DFT results

LiGdCu$_2$P$_2$ in P$\bar{3}$m1 by r2SCAN (remark: the magnetic order is undecided) => net magnetic moment μ 1.17 μB/atom
Ni$_7$O$_8$ in Fm$\bar{3}$m by r2SCAN+U => bulk modulus 191 GPa
BaCuO$_2$ in Cmcm by r2SCAN => volume per atom 16.2 Å³/atom
Sc$_2$SiTe in R$\bar{3}$m by r2SCAN+rVV10, harmonic => lowest Γ-point optical phonon frequency (r2SCAN, negative if imaginary) 139 cm^-1, r2SCAN maximum zone-center phonon frequency without the nonanalytic correction 319 cm^-1, min. cell-doubling phonon freq. (r2SCAN, imaginary as negative) 78 cm^-1, softest unstable phonon frequency calculated with the r2SCAN functional (negative, or 0 if there is none) 0 cm^-1, highest phonon frequency calculated with r2SCAN 348 cm^-1, avg. phonon freq. (DFT, r2SCAN) 191 cm^-1
ZnIn$_2$SnP$_4$ in I$\bar{4}$ by HSE06 => calculated minimum direct energy gap 1.46 eV, calculated electronic band gap E$_g$ with SOC included 1.43 eV, density 4.61 g/cm3, decomposition energy (negative if stable) 4 meV atom⁻¹
Lu$_2$O$_2$S in P$\bar{3}$m1 by r2SCAN+rVV10 => heat of formation -3.52 eV/atom
Nb$_4$FeSi in P4/mcc by r2SCAN => bulk modulus 187 GPa
CrTa11N12 in R32 by PBEsol => bulk modulus 353 GPa
Hf$_5$Zr$_2$N$_2$ in C2/m, pH: 7 by a Pourbaix diagram (r2SCAN, with tabulated energies of ions and oxides) => Gibbs free energy relative to the stable Pourbaix phases at 0 V and pH 7 4.25 eV/atom, mole fraction of constituent elements other than O and H leached or evolved as gas at 0 V, pH 7 22 %, PBR based on oxygen-containing solid products (pH 7, 0 V) 1.5
PbYCuS$_3$ in Pnma by r2SCAN => calculated bandgap 1.90 eV
Bi$_2$CoFeO$_6$ in R3 by r2SCAN => shear elastic modulus 61 GPa, elastic modulus (E) 158 GPa
PuIr$_3$B$_2$ in P6/mmm by r2SCAN => volume per atom 13.5 Å³/atom
GaGeO$_3$ in P$\bar{3}$1m by HSE06 => volume per atom 12.4 Å³/atom
Ba$_3$GaN in Pnma by r2SCAN => density 4.93 g/cm3, cohesive energy (E$_{coh}$) 3.18 eV/atom, density of states at the Fermi energy 0.385 per eV per atom
ordered Ba$_{0.875}$Sr$_{0.125}$TiO$_3$ (100) surface in I4mm by HSE06, as a correction to r2SCAN+rVV10 (remark: about 1.1 eV more on a face of like energy) => HSE06 ionization potential 6.23 eV, electron affinity χ of the lowest-energy surface calculated with HSE06 2.91 eV
Ca$_3$PtN in Pnma by HSE06 => calculated bandgap 0.00 eV